First-principles data

We ran PET-MAD-S 1.6+D3(BJ) (machine-learned potential) on Ca2Cl3Br (P3m1, no. 156) and found that its wavenumber of the lowest-lying optical phonon at the Brillouin zone centre (negative if imaginary) is 28.31 cm^-1.
When Ga2Y (P6/mmm, no. 191) is calculated with DFT (PBEsol), the a is 4.160 Å, the c is 4.042 Å, the mass density is 6.261 g/cm^3 and the average nearest-neighbor distance is 2.647 Å. Experimentally, it has a = 4.211, c = 4.112 Å (diffraction).
When tetragonal perovskite strontium hafnium oxide is calculated with DFT-LDA (remark: doubtful: it includes the strain energy of another functional's geometry), the formation energy is -3.81 eV per atom. In the lab, SrHfO3 (Pnma) shows a formation enthalpy of -1784 kJ/mol (298 K, Kubaschewski's thermochemical tables).
We ran DFT (PBE) on TiPt2IrSi4 (Pm, no. 6) and found that its electronic density of states near the Fermi level (within about 0.2 eV) is 0.360 states/eV per atom.
We ran r2SCAN+rVV10 on MoHfN2 (P-6m2, no. 187) and found that its electronic density of states near the Fermi level (within about 0.2 eV) is 0.560 states/eV per atom.
When CSi5N8 (R-3m, no. 166) is calculated with HSE06 hybrid DFT, the computed lowest direct bandgap is 0.718 eV.
We ran DFT (PBEsol) on Sc3Al2N5 (C2/m, no. 12) and found that its average of the 6 shortest interatomic distances from the Al site is 2.126 Å.
When NiNa5SO2 (P4/mmm, no. 123) (+2% biaxial strain in (100), no Poisson relaxation) is calculated with DFT (PBEsol), the magnetic moment per atom is 0.11 Bohr magnetons per atom.
We ran DFT-LDA on GaSc2N3 (Immm, no. 71) (remark: without LO-TO splitting) and found that its highest Γ-point phonon frequency is 611 cm^-1.
When CoNiMn2 (Pmm2, no. 25) is calculated with PET-OMat-S (machine-learned potential) (remark: without LO-TO splitting), the highest Γ-point phonon frequency is 293 cm^-1.
When Sn2SbNbO6 (Amm2, no. 38) is calculated with rev-vdW-DF2, the effective mass of electrons is 0.41 m0.
We ran vdW-DF-C09 on W2SSe3 (P3m1) (-0.5% uniaxial strain along [1-100]) and found that its directional harmonic mean hole mass ⟨1/mh*⟩⁻¹ is 0.785 m0, its E(ε) − E(0) is 0.312 meV/atom and its uniaxial stress (tension positive) is -1.028 GPa.
When ScTaO4 (scandium orthotantalate) (P-4m2, no. 115) is calculated with rSCAN (remark: doubtful), the effective mass of electrons is 0.72 m0.
When Cd2Ni3Co3C2 (P4mm, no. 99) is calculated with r2SCAN meta-GGA, the magnetic moment per atom is 0.44 Bohr magnetons per atom.
We ran PET-OMAD-S+D3(BJ) (machine-learned potential) on ScSbSe3 (R3m, no. 160) (remark: without LO-TO splitting) and found that its highest Γ-point phonon frequency is 272 cm^-1.
We ran r2SCAN meta-GGA on Cu2SnS3 (dicopper tin trisulfide) (Cc, no. 9) (+2.4% biaxial strain in (001), no Poisson relaxation) and found that its average nearest-neighbor distance is 2.349 Å, its shortest bond length from Cu to its first coordination sphere is 2.318 Å and its distance from Cu to its farthest first-shell neighbor is 2.395 Å.
We ran DFT (PBEsol) on a free-standing 2D crystal of GaBiSe2Te and found that its average nearest-neighbor distance is 2.697 Å, its height difference Δz between the highest and lowest atoms is 6.969 Å, its a is 3.957 Å, its unit-cell parameter b is 7.039 Å and its average of the 6 shortest interatomic distances from the Ga site is 2.794 Å.
When K2AlBZrO6 (R3m, no. 160) is calculated with DFT (PBE), the εs is 12.2.
When zinc-blende aluminum monophosphide is calculated with r2SCAN+D3(BJ)-ATM, the mean clamped-ion dielectric constant is 7.316, the n_avg (long-wavelength limit, mean over directions) is 2.705 and the double refraction (ne − no) is 0.000. Experiment gives AlP (F-43m) an electronic permittivity of 7.54 and a refractive index of 3 (zincblende, at 500 nm).
When In6GaP5As2 (I4mm) is calculated with r2SCAN meta-GGA (remark: doubtful: the average over energy may be far from the value at the Fermi level itself, and can even change the other way), the electronic density of states near the Fermi level (within about 0.4 eV) is 0.408 states/eV per atom.
When ZnB4Sn (Pmmm, no. 47) is calculated with DFT-LDA, the electronic density of states near the Fermi level (within about 0.2 eV) is 0.225 states/eV per atom.
We ran WC on GeZr4O10 (I4/mmm, no. 139) (pressure: 8 GPa) and found that its computed bandgap energy is 0.24 eV.
We ran PBEsol0 on AlN (F-43m) (at 3 GPa) and found that its computed lowest direct bandgap is 6.695 eV. Experimentally, AlN (F-43m) has a smallest direct gap of 5.93 eV (film, spectroscopic ellipsometry).
We ran r2SCAN meta-GGA on FeRuSr2O6 (Fm-3m, no. 225) and found that its compression modulus is 170 GPa.
We ran PET-OMat-S (machine-learned potential) on Mg2LiNaF6 (Amm2, no. 38) (+1% isotropic strain within the (100) plane) and found that its E(ε) − E(0) is 0.809 meV/atom and its average in-plane normal stress (+ tensile, − compressive) is 1.148 GPa.
When In2BAlSbAs3 (Cm) is calculated with MACE-MPA-0 (machine-learned potential) (remark: without LO-TO splitting), the highest Γ-point phonon frequency is 439 cm^-1.
When InBSb2 (P3m1, no. 156) is calculated with r2SCAN meta-GGA, the atomic volume is 26.0 Å^3/atom.
When 2H-SiGe is calculated with GFN1-xTB (tight binding), the GH is 38.02 GPa, the VRH-averaged elastic modulus E is 97.69 GPa, the elastic stiffness constant C11 is 133.0 GPa, the elastic stiffness constant C12 is 52.24 GPa, the elastic stiffness constant C13 is 39.56 GPa and the elastic stiffness constant C33 is 152.1 GPa.
We ran PBE+U on MnBaCsO3 (Cmce, no. 64) and found that its a is 6.110 Å, its unit-cell parameter b is 11.92 Å and its c is 13.21 Å.
We ran DFT (PBE) on 3C-carborundum (+1% isotropic strain within the (001) plane) and found that its mass density is 3.115 g/cm^3, its average nearest-neighbor distance is 1.908 Å, its shortest bond length from Si to its first coordination sphere is 1.908 Å, its distance from Si to its farthest first-shell neighbor is 1.908 Å and its lattice strain perpendicular to the (001) planes is -0.680 %. When unstrained SiC (3C, F-43m) is measured, the density is 3.21 g/cm³.
We ran r2SCAN+rVV10 on HfNb2TiC4 (C2/m) (-1% biaxial strain in the (100) plane) and found that its computed bandgap energy is 0.00 eV.
When Zr3HfO8 (Pmm2, no. 25) (+1% isotropic strain within the (010) plane) is calculated with DFT (PBEsol), the atomic volume is 11.2 Å^3/atom.